Computed values

compound  space group  case  method  remark  volume [Å³ per atom]  experimental value
TiSSe  #160  -  PBE+D3(BJ)  -  19  -
Pt3In3Ga2  Pmm2  -  DFT (PBEsol)  -  19  -
Mg2CdGeO4  P4mm  -  rev-vdW-DF2  -  13  -
Ni4GeSi3  #6  pressure: 16 GPa  PET-OMat-S (machine-learned potential)  doubtful: it relaxed to a cell whose proportions differ from the given one's by over 8%  11  -
AlInPAs  #160  biaxially strained by +1% in the (0001) plane  PET-OMat-S (machine-learned potential)  -  25  -
omeiite (OsAs2)  #58  -  LAK  -  18  volume 16.66 Å³/atom (298 K, diffraction)
WNbN2Cl2  #8  biaxially strained by -2.4% in the (100) plane  PBE+D3(BJ)  -  14  -
GaCaGeH  #156  -  DFT (PBEsol)  -  17  volume 17.90 Å³/atom (diffraction)
alpha-PbO2-type stannic oxide  -  -  PET-OMat-S (machine-learned potential)  -  12  SnO2 (P42/mnm): volume 11.91 Å³/atom (diffraction)
EuGe2-type CaSi2  P-3m1  -  DFT (PBE)  -  22  volume 22.25 Å³/atom (diffraction)
cinnabar-type mercuric selenide  -  -  PBE+D3(BJ)  -  26  HgSe (F-43m): volume 28.15 Å³/atom (diffraction)
titania  #180  -  CHGNet 0.3.0 (machine-learned potential)  -  20  TiO2 (P42/mnm): volume 10.39 Å³/atom (diffraction)
4H-silicon carbide  #186  [1-100] axis strained uniaxially by +2.4%  MACE-MPA-0 (machine-learned potential)  -  11  unstrained SiC (R3m): volume 10.33 Å³/atom (diffraction)
rutile zinc difluoride  -  -  LDA+U  -  11  volume 11.56 Å³/atom (diffraction)
NiAl3  R-3m  +1.5% uniaxial strain along [0001]  r2SCAN meta-GGA  -  14  -
Cu3Na3NAs  #47  -  DFT (PBE)  -  27  -
palladium diantimonide  #205  [110] axis strained uniaxially by -2%  DFT (PBEsol)  -  22  unstrained PdSb2 (Pa-3): volume 22.51 Å³/atom (diffraction)
zirconium titanate  #59  -  DFT-LDA  -  10  -
Co6FeMn  #123  -  DFT (PBE)  -  11  -
MgHfHg6  P-6m2  -2.25% uniaxial strain along [0001]  r2SCAN meta-GGA  -  21  -
B2NP  #160  -  DFT (PBEsol)  -  9  -
NiRuSi2  #4  -  DFT (PBEsol)  -  12  -
LiPF6  R-3  -  DFT (PBEsol)  -  11  -
Ca2SeSO6  #31  biaxially strained by +2.4% in the (001) plane  DFT (PBE)  -  15  -
GaInO3  #148  biaxially strained by -1% in the (0001) plane  SevenNet-l3i5+D3(BJ) (machine-learned potential)  -  11  unstrained GaInO3 (P63/mmc): volume 11.42 Å³/atom (diffraction)
ScInAg2O4  #164  biaxially strained by +1% in the (0001) plane  DFT (PBEsol)  -  14  -
Ga4Fe  #229  -  DFT (PBE)  doubtful  17  -
antimony(III) telluride  #166  biaxially strained by -3% in the (0001) plane  DFT-LDA  -  31  unstrained Sb2Te3 (R-3m): volume 31.97 Å³/atom (302 K, diffraction)
ZnMnTe2  #164  -  optB88-vdW  not the ground state  25  -
ZnMg2O3  #139  biaxially strained by +0.8% in the (001) plane  SevenNet-0 (machine-learned potential)  -  10  -
Fe3Mn2  #69  [010] axis strained uniaxially by -2.4%  MEAM (force field)  -  12  -
Li2CdNb2O7  I4/mmm  -  DFT (PBE)  -  12  -